Calculated properties

SrCaSi in Pnma, No. 62 by HSE06 → volume per atom 30.4 A^3/atom; vs measured: volume 30.63 Å³/atom (diffraction)